Calculated properties

Cs2GeCl4Br2 (#139) / HSE06 / formation energy from the elements -1.44 eV/atom
SrCaLa4In2N2 (I4/mmm) / CHGNet 0.3.0 (machine-learned potential) / minimum optical phonon frequency ω_min at the Γ point (imaginary modes negative) -300.0 cm-1
KMg4Sb3 (R-3m), +3% biaxial strain in the (0001) plane, other dimensions held / MACE-MPA-0+D3(BJ) (machine-learned potential) (remark: without LO-TO splitting) / highest Γ-point phonon frequency 282 cm-1
BaP3 (#12), +2% biaxial strain in the (100) plane / r2SCAN / a 11.60 Å / lattice parameter b 7.848 Å / lattice constant c 4.873 Å / mass per unit volume 3.745 g cm⁻³ / average nearest-neighbor distance 2.458 Å / shortest P–neighbor distance in the first coordination shell 2.188 Å
CrSiTe3 (R-3), +1.6% uniaxial strain along [1-100] / r²SCAN+D3(BJ) / calculated E_gap 0.60 eV; vs experimental value: unstrained CrSiTe3 (layered rhombohedral R-3): band gap 0.4 eV (single crystal, 300 K, UV-visible absorption)
CsRbK2MgAs2 (#160) / r2SCAN (remark: without LO-TO splitting) / highest Γ-point phonon frequency 416 cm-1
CsIF6 (cesium hexafluoroiodate(V)) (#166) / revTPSS / calculated smallest direct gap 4.089 eV
Sr2Pd2FeRuGe4 (#21) / vdW-DF2 / electronic DOS in a window of about ±0.4 eV centered on the Fermi energy 0.679 states/eV per atom / spin polarization near EF -17.76 %